First-principles data

AlGaIn2P4 in Pc, neutral vacant phosphorus site (VP) (next to 1 Ga and 3 In), pure-element reservoirs, 32-atom supercell by r2SCAN+D3(BJ)-ATM → defect formation energy 2.47 eV
Nb2AlScO8 in Cm, nitrogen on the oxygen site (NO) (site 5 of 8), on 1 of 32 sublattice sites by DFT-r2SCAN → total spin moment per cell 1 Bohr magnetons, largest local magnetic moment (spin contribution) 0.638 Bohr magnetons
(010)-oriented Ca4SrO5 surface in C2/m, film 3.4 angstroms in thickness by DFT (LDA) → E_vac − E_VBM 3.59 eV
BeRbCl3 in C2/m, barium on the rubidium site (BaRb), on 1 of 6 sublattice sites by r2SCAN+D4 → total spin moment per cell 1 Bohr magnetons, largest local magnetic moment (spin contribution) 0.286 Bohr magnetons
Ga2PtZr2 in P4/mbm by DFT-r2SCAN → lattice constant a 6.513 angstrom, unit-cell parameter c 4.201 angstrom
L12 Ni3Fe in Pm-3m, Mo substituting for Fe, 25% Mo by DFT-HSE06 → density of states N(E) averaged over approximately E_F ± 0.4 eV 0.202 states/eV per atom, spin polarization near the Fermi level 13.18 %, total spin moment per cell 22.43 Bohr magnetons, largest local magnetic moment (spin contribution) 3.551 Bohr magnetons
Sn3TeSe8 in R-3m, atomically thin sheet, thickness 1 layer by HSE06+D3(BJ) (remark: doubtful: this k-mesh is coarse for a metal) → electron affinity χ 5.03 eV
CoMgF4 in Cmmm, oxygen on the fluorine site (OF) (next to 1 Co and 2 Mg), doped with 12.5% oxygen and biaxially strained by +1% in the (001) plane (tetragonal {001}) by WC → total spin moment per cell 7 Bohr magnetons, largest local magnetic moment (spin contribution) 2.875 Bohr magnetons
(010)-oriented Pt2KCsO4 surface in Amm2, film 5.1 angstroms in thickness by DFT-HSE06 (remark: doubtful: it includes the strain energy of another functional's geometry) → surface energy per unit area 0.10 J/m2
SrNaBO3 in C2/m by QSGW → calculated electronic band gap 7.81 eV
TaTe4 in P4/mcc by DFT-r2SCAN → lattice constant a 6.625 angstrom, unit-cell parameter c 6.920 angstrom, density 7.559 g/cm^3, mean nearest-neighbour (NN) spacing 2.891 angstrom, average distance between Te and its 5 nearest neighbours 3.065 angstrom [experimental value: a = 6.51, c = 6.81 Å (powder X-ray diffraction)]
Ge2SbS3 in P2_1/m by rVV10 (remark: without LO-TO splitting) → highest-frequency Γ mode without LO–TO splitting 340 cm⁻¹
orthorhombic LaGaO3 in Pnma, Ge substituting for O (site 1 of 2), 1 in 24 by SevenNet-0 (machine-learned potential) (remark: doubtful) → substitutional energy 7.51 eV
SnZnCu2S4 in Pmn2_1, bismuth on the sulfur site (BiS) (site 3 of 3), on 1 of 16 sublattice sites by DFT-r2SCAN → calculated E_gap (HOMO-LUMO) 0.117 eV
YSc2Ni3 in P4/mmm, (110) surface, 4.5 Å film by DFT-r2SCAN → density of states N(E) averaged over approximately E_F ± 0.2 eV 0.736 states/eV per atom
YAB (Al3YB4O12) by DFT-HSE06 → calculated widest gap in the density of states around E_F 7.378 eV, calculated E_gap (HOMO-LUMO) 7.378 eV [experimental value: optical gap = 7.5 eV (ultraviolet transmission cutoff)]
SnRuCa, slab model of the (100) surface, roughly 9 angstroms thick, using the ordered phase's crystallographic axes by EV93 → electron work function 3.14 eV
(0001)-oriented Zn3YMg3 surface in P6_3/m, film 6.8 angstroms in thickness by DFT (LDA) (remark: doubtful: it includes the strain energy of another functional's geometry) → surface energy per unit area 1.08 J/m2
(100)-oriented Nb2TiGe2 surface in P4/mbm, film 13.5 angstroms in thickness by vdW-DF3-opt2 → density of states N(E) averaged over approximately E_F ± 0.2 eV 0.713 states/eV per atom
WMnCu6Se8 in P-4m2, neutral selenium self-interstitial (Se_i), 32-atom supercell by DFT-HSE06 → calculated E_gap (HOMO-LUMO) 0.000 eV, total spin moment per cell 6 Bohr magnetons, largest local magnetic moment (spin contribution) 4.103 Bohr magnetons
Pt2Rh5 in I4/mmm by BEEF-vdW → calculated electronic band gap 0.00 eV
Ti3MoCo2Si3 in Amm2 by DFT (LDA) → density of states N(E) averaged over approximately E_F ± 0.2 eV 0.587 states/eV per atom
Tl2O in R-3m, atomically thin sheet, layer count 2 by DFT (LDA) → electron band mass 0.10 m_e
Sn8AuAg23 in P4/mmm by DFT-PBEsol (remark: doubtful) → density of states N(E) averaged over approximately E_F ± 0.4 eV 0.287 states/eV per atom